Simulation summary

When the (110) surface of Heusler MnNi2Sb [Fm-3m] (4.2 Å film) is calculated with r²SCAN+rVV10, the E_vac − EF is 4.38 eV. When an isolated sheet of TiSnSe4 [P2/m] (1-layer slab) is calculated with LDA, the E_vac − EF is 5.98 eV. We ran RPBE on a sheet of ReCrO6 (remark: doubtful) and found that its E_vac − EF is 6.36 eV. We ran PBEsol on the (110) surface of Ta [Im-3m] (18.8 Å film) and found that its E_vac − EF is 4.83 eV. Measurements on it find a work function of 4.8 eV (bcc, (110) face).